formula  space group  case  functional  remark  result  lab value
rock-salt SnSb  Fm-3m  -  r²SCAN+rVV10  -  polycrystalline Poisson's ratio ν (Hill average) 0.281; longitudinal wave speed c_L in a polycrystal 3.839 km s⁻¹; isotropic aggregate V_S 2.117 km s⁻¹; Debye temperature from elastic constants 229.8 K  SnSb (rhombohedral, incommensurately modulated superlattice, R-3m): Debye temperature 208 K (calorimetric, specific heat)
CSi7  P-43m, no. 215  -  DFT-r2SCAN  -  polycrystalline Poisson's ratio ν (Hill average) 0.206; H_V (empirical estimate) 12.50 GPa; longitudinal wave speed c_L in a polycrystal 9.448 km s⁻¹; isotropic aggregate V_S 5.746 km s⁻¹; Debye temperature from elastic constants 731.2 K  -
cubic SrTiO3  Pm-3m, no. 221  -  PBEsol+U  -  polycrystalline Poisson's ratio ν (Hill average) 0.235; longitudinal wave speed c_L in a polycrystal 8.141 km s⁻¹; isotropic aggregate V_S 4.790 km s⁻¹; Debye temperature from elastic constants 692.7 K  Poisson's ratio 0.237, longitudinal speed of sound 8.029 km/s (perovskite, cubic, 298 K, Hill average of single-crystal constants, ultrasonic pulse), transverse speed of sound 4.78 km/s (perovskite structure, polycrystal), Debye temperature 689.6 K (perovskite, cubic, 298 K, from elastic constants, Hill average of single-crystal constants, ultrasonic pulse)
B3 AlP  -  -  PBE+D3(BJ)  -  polycrystalline Poisson's ratio ν (Hill average) 0.275; H_V (empirical estimate) 7.094 GPa; longitudinal wave speed c_L in a polycrystal 7.990 km s⁻¹; isotropic aggregate V_S 4.453 km s⁻¹; Debye temperature from elastic constants 541.0 K  Knoop hardness 500 kgf/mm² (zincblende, 300 K), Debye temperature 687 K (300 K)
Sc3PbC  Pm-3m  -  DFT-PBE  -  polycrystalline Poisson's ratio ν (Hill average) 0.187; longitudinal wave speed c_L in a polycrystal 5.684 km s⁻¹; isotropic aggregate V_S 3.528 km s⁻¹; Debye temperature from elastic constants 434.6 K  -
zinc-blende MgTe  -  -  PBE+SOC  -  polycrystalline Poisson's ratio ν (Hill average) 0.333; longitudinal wave speed c_L in a polycrystal 3.821 km s⁻¹; isotropic aggregate V_S 1.914 km s⁻¹; Debye temperature from elastic constants 195.3 K  -
fluorite CdF2  Fm-3m  -  DFT-r2SCAN  -  polycrystalline Poisson's ratio ν (Hill average) 0.361; longitudinal wave speed c_L in a polycrystal 5.050 km s⁻¹; isotropic aggregate V_S 2.355 km s⁻¹; Debye temperature from elastic constants 334.5 K  Poisson's ratio 0.358 (fluorite, 295 K, Hill average of single-crystal constants, ultrasonic pulse), longitudinal speed of sound 4.829 km/s (fluorite, 295 K, Hill average of single-crystal constants, ultrasonic pulse), transverse speed of sound 2.26 km/s (fluorite, 295 K, Hill average of single-crystal constants, ultrasonic pulse), Debye temperature 317 K (CaF2 type, 298 K, diffraction, X-ray Debye-Waller factors)
simple cubic As  -  -  DFT-PBEsol  doubtful  polycrystalline Poisson's ratio ν (Hill average) 0.313; longitudinal wave speed c_L in a polycrystal 4.698 km s⁻¹; isotropic aggregate V_S 2.451 km s⁻¹; Debye temperature from elastic constants 300.3 K  As (rhombohedral, R-3m): Debye temperature 275 K (298 K, calorimetric)
zinc-blende CdSe  F-43m, no. 216  -  DFT (LDA)  -  polycrystalline Poisson's ratio ν (Hill average) 0.395; longitudinal wave speed c_L in a polycrystal 3.606 km s⁻¹; isotropic aggregate V_S 1.505 km s⁻¹; Debye temperature from elastic constants 169.2 K  CdSe (P63mc): Poisson's ratio 0.37, longitudinal speed of sound 3.68 km/s (polycrystal, 295 K, ultrasonic pulse-echo), Debye temperature 181.7 K (at 0 K); CdSe (hexagonal, class 6mm, P63mc): transverse speed of sound 1540 m/s (piezoelectrically stiffened shear mode v4D)
rock-salt CdS  Fm-3m, no. 225  -  DFT-r2SCAN  -  polycrystalline Poisson's ratio ν (Hill average) 0.307; longitudinal wave speed c_L in a polycrystal 4.731 km s⁻¹; isotropic aggregate V_S 2.495 km s⁻¹; Debye temperature from elastic constants 304.2 K  CdS (P63mc): transverse speed of sound 1.79 km/s; CdS (hexagonal, P63mc): Poisson's ratio 0.38 (293 K, polycrystal average from single-crystal data); CdS (hexagonal, point group 6mm, P63mc): longitudinal speed of sound 4500 m/s (single crystal, extensional mode); CdS (wurtzite, P63mc): Debye temperature 219 K (0 K)
BaCaHf2O6  Fm-3m, no. 225  -  DFT-PBEsol  -  polycrystalline Poisson's ratio ν (Hill average) 0.250; longitudinal wave speed c_L in a polycrystal 6.495 km s⁻¹; isotropic aggregate V_S 3.749 km s⁻¹; Debye temperature from elastic constants 515.4 K  -
antifluorite Rb2O  Fm-3m, no. 225  -  rev-vdW-DF2  -  polycrystalline Poisson's ratio ν (Hill average) 0.334  -
diamond cubic Si  -  -  GFN1-xTB (tight binding)  -  polycrystalline Poisson's ratio ν (Hill average) 0.264; H_V (empirical estimate) 7.114 GPa; longitudinal wave speed c_L in a polycrystal 8.320 km s⁻¹; isotropic aggregate V_S 4.713 km s⁻¹; Debye temperature from elastic constants 556.9 K  Poisson's ratio 0.23 (substrate), Vickers hardness 12 GPa, longitudinal speed of sound 8430 m/s, transverse speed of sound 5.4 km/s, Debye temperature 630 K
IrSb3  Im-3, no. 204  -  DFT-r2SCAN  -  polycrystalline Poisson's ratio ν (Hill average) 0.237; longitudinal wave speed c_L in a polycrystal 4.683 km s⁻¹; isotropic aggregate V_S 2.747 km s⁻¹; Debye temperature from elastic constants 308.6 K  longitudinal speed of sound 4675 m/s (skutterudite, 298 K, ultrasonic), transverse speed of sound 2717 m/s, or 2.717 km/s (skutterudite, 298 K, ultrasonic), Debye temperature 303 K (skutterudite)
cubic PbTiO3  Pm-3m  -  optB88-vdW  -  polycrystalline Poisson's ratio ν (Hill average) 0.271; longitudinal wave speed c_L in a polycrystal 6.143 km s⁻¹; isotropic aggregate V_S 3.441 km s⁻¹; Debye temperature from elastic constants 491.1 K  PbTiO3 (tetragonal perovskite, P4mm): Poisson's ratio 0.2; PbTiO3 (P4mm): Debye temperature 337 K (polycrystal, calorimetric, specific heat)
ScAs  Fm-3m, no. 225  keeping the YAs lattice  BLYP  -  polycrystalline Poisson's ratio ν (Hill average) 0.159; longitudinal wave speed c_L in a polycrystal 4.346 km s⁻¹; isotropic aggregate V_S 2.767 km s⁻¹; Debye temperature from elastic constants 306.0 K  -
RbAlO2  Fd-3m  -  DFT (LDA)  -  polycrystalline Poisson's ratio ν (Hill average) 0.323; longitudinal wave speed c_L in a polycrystal 6.484 km s⁻¹; isotropic aggregate V_S 3.315 km s⁻¹; Debye temperature from elastic constants 441.1 K  -
galena (PbS)  Fm-3m, no. 225  R3m symmetry prior to optimization  DFT-PBE  -  polycrystalline Poisson's ratio ν (Hill average) 0.260; longitudinal wave speed c_L in a polycrystal 3.535 km s⁻¹; isotropic aggregate V_S 2.012 km s⁻¹; Debye temperature from elastic constants 220.5 K  Poisson's ratio 0.27 (polycrystal), longitudinal speed of sound 3460 m/s (NaCl type), transverse speed of sound 2.049 km/s (295 K, Voigt-Reuss-Hill average of measured elastic constants), Debye temperature 225 K (cubic NaCl, calorimetric, three-dimensional Debye fit, 50 K to room temperature)
rock-salt PbTe  Fm-3m  -  DFT-PBEsol  -  polycrystalline Poisson's ratio ν (Hill average) 0.247; longitudinal wave speed c_L in a polycrystal 3.136 km s⁻¹; isotropic aggregate V_S 1.818 km s⁻¹; Debye temperature from elastic constants 186.7 K  Poisson's ratio 0.26, longitudinal speed of sound 2807 m/s, transverse speed of sound 1610 m/s, or 1.61 km/s (rock-salt, ultrasonic), Debye temperature 125 K (cubic, single crystal)
cubic GeTe  Fm-3m, no. 225  -  DFT-PBEsol  -  polycrystalline Poisson's ratio ν (Hill average) 0.179; longitudinal wave speed c_L in a polycrystal 4.291 km s⁻¹; isotropic aggregate V_S 2.682 km s⁻¹; Debye temperature from elastic constants 297.8 K  GeTe (R3m): Poisson's ratio 0.27 (resonant ultrasound spectroscopy at room temperature), longitudinal speed of sound 3.3 km/s (polycrystal, resonant ultrasound spectroscopy), transverse speed of sound 1.74 km/s (polycrystal, 300 K, resonant ultrasound), Debye temperature 166 K (calorimetric, low-temperature limit)
alpha-Sn  Fd-3m, no. 227  -  revPBE  -  polycrystalline Poisson's ratio ν (Hill average) 0.250; H_V (empirical estimate) 3.070 GPa; longitudinal wave speed c_L in a polycrystal 3.401 km s⁻¹; isotropic aggregate V_S 1.965 km s⁻¹; Debye temperature from elastic constants 194.1 K  Debye temperature 210 K (gray, calorimetric, low-temperature limit); Sn (I41/amd): longitudinal speed of sound 3.32 km/s (polycrystal, 295 K), transverse speed of sound 1.67 km/s (293 K, isotropic solid); Sn (beta (white tin), I41/amd): Poisson's ratio 0.33; Sn (body-centred tetragonal, I41/amd): Knoop hardness 7 kgf/mm²
Ca3AsCl3  Pm-3m, no. 221  -  DFT (LDA)  -  polycrystalline Poisson's ratio ν (Hill average) 0.230; longitudinal wave speed c_L in a polycrystal 5.509 km s⁻¹; isotropic aggregate V_S 3.261 km s⁻¹; Debye temperature from elastic constants 365.5 K  -
diamond-cubic Ge  -  -  rVV10  -  polycrystalline Poisson's ratio ν (Hill average) 0.210; H_V (empirical estimate) 5.890 GPa; longitudinal wave speed c_L in a polycrystal 4.691 km s⁻¹; isotropic aggregate V_S 2.841 km s⁻¹; Debye temperature from elastic constants 319.9 K  Poisson's ratio 0.26 (296 K), Knoop hardness 780 kgf/mm² (diamond, 300 K), longitudinal speed of sound 5400 m/s, transverse speed of sound 3.26 km/s, Debye temperature 374 K (diamond, 300 K)
Lu2ZnS4  Fd-3m, no. 227  -  DFT-PBE  -  polycrystalline Poisson's ratio ν (Hill average) 0.301; longitudinal wave speed c_L in a polycrystal 4.462 km s⁻¹; isotropic aggregate V_S 2.379 km s⁻¹; Debye temperature from elastic constants 279.3 K  -
PbSnO3  Pm-3m, no. 221  keeping the PbTiO3 lattice  DFT-PBE  -  polycrystalline Poisson's ratio ν (Hill average) 0.292; longitudinal wave speed c_L in a polycrystal 6.232 km s⁻¹; isotropic aggregate V_S 3.380 km s⁻¹; Debye temperature from elastic constants 483.7 K  -
ordered Cd0.25Zn0.75Te  P-43m, no. 215  -  DFT (LDA)  -  polycrystalline Poisson's ratio ν (Hill average) 0.338; longitudinal wave speed c_L in a polycrystal 3.740 km s⁻¹; isotropic aggregate V_S 1.849 km s⁻¹; Debye temperature from elastic constants 202.7 K  -
cubic CsCdCl3  -  -  PW91  -  polycrystalline Poisson's ratio ν (Hill average) 0.297; longitudinal wave speed c_L in a polycrystal 3.571 km s⁻¹; isotropic aggregate V_S 1.917 km s⁻¹; Debye temperature from elastic constants 204.8 K  -
CSiO4  F-43m, no. 216  -  DFT-PBEsol  -  polycrystalline Poisson's ratio ν (Hill average) 0.337; longitudinal wave speed c_L in a polycrystal 11.37 km s⁻¹; isotropic aggregate V_S 5.642 km s⁻¹; Debye temperature from elastic constants 791.9 K  -
rock-salt NaCl  Fm-3m  on the lattice of AgCl  DFT-PBEsol  -  polycrystalline Poisson's ratio ν (Hill average) 0.289; longitudinal wave speed c_L in a polycrystal 5.136 km s⁻¹; isotropic aggregate V_S 2.796 km s⁻¹; Debye temperature from elastic constants 340.8 K  unstrained NaCl (Fm-3m): Poisson's ratio 0.25 (298 K), transverse speed of sound 2.61 km/s (Voigt-Reuss-Hill average of measured elastic constants), Debye temperature 280 K (calorimetric, Debye fit near T = 0.3 theta); unstrained NaCl (rock salt, Fm-3m): longitudinal speed of sound 4.539 km/s (295 K, Hill average of measured single-crystal constants, ultrasonic pulse)
Na3AsS4  I-43m, no. 217  keeping the Na3PS4 lattice  DFT-PBEsol  -  polycrystalline Poisson's ratio ν (Hill average) 0.386; longitudinal wave speed c_L in a polycrystal 3.799 km s⁻¹; isotropic aggregate V_S 1.635 km s⁻¹; Debye temperature from elastic constants 200.4 K  -
double perovskite Ba2YBiO6  Fm-3m  -  DFT-PBEsol  -  polycrystalline Poisson's ratio ν (Hill average) 0.260; longitudinal wave speed c_L in a polycrystal 5.627 km s⁻¹; isotropic aggregate V_S 3.205 km s⁻¹; Debye temperature from elastic constants 423.4 K  -
BaTaO3  Pm-3m, no. 221  -  DFT-PBEsol  -  polycrystalline Poisson's ratio ν (Hill average) 0.274; longitudinal wave speed c_L in a polycrystal 6.078 km s⁻¹; isotropic aggregate V_S 3.393 km s⁻¹; Debye temperature from elastic constants 471.9 K  -